Calculated properties

We ran HSE06@PBE on a (11$\bar{2}$0)-oriented rosiaite-type CaSb$_{2}$O$_{6}$ surface (thickness t = 5.3 Å) and found that its theoretical smallest direct gap is 3.596 eV.
We ran r2SCAN+rVV10 on a neutral vacant carbon site (VC) (site 1 of 4) in ordered Sn$_{2.5}$Ge$_{0.5}$C$_{2}$ (Cm) (30-atom simulation cell, with respect to the elemental phases) (remark: doubtful: a reported test of magnetic order or of stability may not show what is said of it) and found that its formation energy is -2.27 eV.
We ran HSE06@PBE on In2GaAl2N5 (Cm) and found that its theoretical band gap is 2.24 eV.
When a (100)-oriented ordered Sn$_{0.5}$Si$_{0.5}$O$_{2}$ surface (Pmn2$_{1}$) (thickness t = 7.4 Å) is calculated with r²SCAN, the surface energy is 1.68 J/m².
We ran MACE-MPA-0 (machine-learned potential) on Sc$_{3}$SN$_{2}$ (Immm) and found that its bulk modulus is 145 GPa.
We ran GGA-PBEsol on Pt$_{2}$Mo (Immm) and found that its volume is 14.9 Å³ per atom. Measurements on it find a volume of 14.77 Å³/atom (diffraction).
When Rb$_{3}$Cs$_{3}$O$_{2}$Br$_{2}$ (Fmmm) is calculated with MACE-MPA-0 (machine-learned potential) (remark: doubtful: the cell and its end members may not have kept one structure), the energy of mixing from Rb3OBr and Cs3OBr in the Pm-3m structure is 4.950 meV/atom.
We ran HSE06 on a (11$\bar{2}$0)-oriented ordered MgTe$_{0.25}$Se$_{0.75}$ surface (R3m) (thickness t = 4.3 Å) and found that its theoretical band gap is 3.74 eV.
We ran PBE+D3(BJ) on antimony at the molybdenum position (SbMo) (site 2 of 2) in MoWS$_{2}$Se$_{2}$ (Pm) (substituted fraction x = 1/4) (remark: doubtful: the moment doesn't fit the electron count, so bands are partly filled on this k-mesh) and found that its net spin moment of the cell is 0.814 μB and its largest spin moment on one atom is 0.143 μB.
We ran LAK on a neutral vacant zirconium site (VZr) (site 2 of 2) in ordered Hf$_{0.25}$Zr$_{0.75}$O$_{2}$ (I$\bar{4}$2m) (24-atom simulation cell, with respect to the elemental phases) (remark: doubtful: it includes the strain energy of another functional's geometry) and found that its formation energy is 18.50 eV.
When bcc Fe is calculated with GGA-PBEsol, the lattice constant a is 2.791 Å, the density is 8.531 g/cm³, the mean distance to the nearest neighbour is 2.417 Å and the shortest distance between two atoms is 2.417 Å. Experimentally, it has a = 2.87 Å (approximate) and a density of 7.86 g/cm³ (pure).
We ran PET-OMat-S (machine-learned potential) on the (0001) surface of SiGe (R-3m) (19.2 Å film, hydrogen-capped) and found that its surface energy relative to the bulk and H2 molecules is 0.209 J/m².
When a sheet of BiSbSTe2 (R3m) (3 layers) is calculated with HSE06@PBE, the theoretical band gap is 0.60 eV.
We ran GGA-PBE on Zn4Sn3GeO12 (Cm) and found that its formation energy is -1.39 eV per atom.
When gallium at the germanium position (GaGe) (site 1 of 2) in SnGe$_{2}$N$_{4}$ (P2$_{1}$/m) (substituted fraction x = 1/12) is calculated with r²SCAN, the net spin moment of the cell is 0.998 μB and the largest spin moment on one atom is 0.232 μB.
When InSc$_{5}$N$_{6}$ (P2/m) is calculated with GGA-PBE, the theoretical widest gap near the Fermi level is 0.536 eV and the theoretical gap between filled and empty levels is 0.536 eV.
When Pd substituting for Co in C15 TiCo2 (Fd-3m) (1 in 16) is calculated with GGA-PBEsol, the substitution energy is 0.49 eV.
When a (110)-oriented CuTe$_{2}$I surface (P2$_{1}$/c) (thickness t = 8.0 Å) is calculated with HSE06 (remark: doubtful: the step to a band edge, which was taken from another method's bands, may not hold here), the theoretical smallest direct gap is 0.370 eV. When bulk CuTe2I (P21/c) is measured, the optical gap is 1.2 eV (single crystal, 298 K, spectral reflectance).
We ran GGA-PBEsol on palladium at the nickel position (PdNi) in NiPtCo (P3m1) (11.1% Pd-doped) and found that its lattice constant a is 2.625 Å, its lattice constant c is 6.256 Å, its mean distance from the doped site to its 12 nearest neighbours is 2.630 Å and its change in volume per atom is 1.190 %.
We ran rev-vdW-DF2 on FeVN2Cl2 (P-6m2) and found that its density of states within about 0.4 eV of the Fermi level is 0.435 states/eV per atom, its spin polarisation near the Fermi level is -10.68 % and its largest spin moment on one atom is 3.401 μB.
We ran GGA-PBE on a (11$\bar{2}$0)-oriented NbTaCN surface (R3m) (thickness t = 7.9 Å) and found that its work function is 3.86 eV.
When a 2D sheet of Bi$_{2}$Te$_{2}$S (R$\bar{3}$m) (1 monolayer) is calculated with PET-OMAD-S+D3(BJ) (machine-learned potential) (remark: without LO-TO splitting), the highest zone-center phonon is 261 cm⁻¹.
When Ge$_{2}$Hf$_{3}$SiN$_{8}$ (Pm) is calculated with GGA-PBEsol, the volume is 14.2 Å³ per atom.
We ran GGA-PBEsol on the (11-20) surface of CdPbSTe (R3m) (4.2 Å film) and found that its electron affinity is 3.52 eV.
When Cl substituting for O (site 4 of 5) in In2GeSiO7 (Cm) (1 in 21) is calculated with GGA-PBEsol, the lattice constant a is 6.515 Å, the lattice constant b is 8.934 Å, the lattice constant c is 4.934 Å, the mean distance from the doped site to its nearest neighbour is 2.199 Å and the change in volume per atom is 3.274 %.
We ran r²SCAN on a (11$\bar{2}$0)-oriented NiFeMn surface (P3m1) (thickness t = 3.7 Å) (remark: doubtful) and found that its work function is 4.47 eV.
We ran RPBE on a (010)-oriented Al$_{5}$GaP$_{2}$As$_{4}$ surface (Cm) (thickness t = 6.0 Å) (remark: doubtful: it includes the strain energy of another functional's geometry) and found that its surface energy is 0.77 J/m².
We ran EAM (force field) on the (10-10) surface of CoNi (R-3m) (4.9 Å film) and found that its surface energy is 2.14 J/m².
When AlScGaInO$_{6}$ (Cm) is calculated with GGA-PBE, the density is 4.832 g/cm³, the mean distance to the nearest neighbour is 1.923 Å, the lattice constant a is 12.84 Å, the lattice constant b is 3.213 Å, the lattice constant c is 6.064 Å and the β of the conventional cell is 104.4 °.
We ran HSE06@PBE on a (110) thin film of KCl (with a thickness of about 9 Å) and found that its electron affinity is 1.19 eV.
We ran r²SCAN on RbAu5 (P6/mmm) (remark: doubtful) and found that its density of states within about 0.4 eV of the Fermi level is 0.217 states/eV per atom.
When AlSb (F-43m) is calculated with LDA, the volume is 28.4 Å³ per atom. When it is measured, the volume is 28.86 Å³/atom (diffraction).